Calculated properties

We ran r2SCAN meta-GGA on tetragonal Ge2 Np1 Si1 in P4/mmm, tetragonal and found that its average volume per atom is 18 Å3/atom.
When HfTe3 in P21/m is calculated with rev-vdW-DF2, the average volume per atom is 29 Å3/atom.
We ran vdW-DF-cx on PbMgGe2Cl14 in P-31c and found that its average volume per atom is 31 Å3/atom.
We ran r2SCAN+rVV10 on trigonal Cd2 Cl2 O1 in P-3m1, trigonal and found that its average volume per atom is 19 Å3/atom.
We ran DFT (PBE) on rhombohedral Cu13 Sr2 Y2 in R-3m, rhombohedral and found that its average volume per atom is 20 Å3/atom.
We ran r2SCAN meta-GGA on Chevrel-phase AgMo₆S₈ and found that its average volume per atom is 18 Å3/atom.
We ran r2SCAN+rVV10 on orthorhombic Br3 Ca1 Tl1 in Cmcm, orthorhombic and found that its average volume per atom is 32 Å3/atom.
We ran r2SCAN meta-GGA on tetragonal Ba1 O6 Pb1 Ti2 in P4mm, tetragonal and found that its average volume per atom is 13 Å3/atom.
When hexagonal Ac1 Au1 Sb1 in P6₃/mmc, hexagonal is calculated with r2SCAN meta-GGA, the average volume per atom is 29 Å3/atom.
We ran r2SCAN meta-GGA on tetragonal Al2 Ca2 Ge1 O7 in P-42₁m, tetragonal and found that its average volume per atom is 13 Å3/atom.
When CaSbO2I in P21/m is calculated with r2SCAN meta-GGA, the average volume per atom is 22 Å3/atom.
When Th2Ni6Ru2P in Amm2 is calculated with r2SCAN meta-GGA, the average volume per atom is 15 Å3/atom.
We ran r2SCAN meta-GGA on tetragonal Ac1 K1 Mo2 O8 in I-4, tetragonal and found that its average volume per atom is 16 Å3/atom.
We ran r2SCAN+rVV10 on monoclinic Al(OH)₂Cl·2H₂O in C2/c, monoclinic and found that its average volume per atom is 10 Å3/atom. Experiment gives it a volume of 10.30 Å³/atom (296 K, diffraction).
We ran rev-vdW-DF2 on monoclinic F8 Pd1 Sn1 in C2/m, monoclinic and found that its average volume per atom is 13 Å3/atom.
We ran r2SCAN meta-GGA on tetragonal As5 Cu4 Eu2 in I4/mmm, tetragonal and found that its average volume per atom is 19 Å3/atom.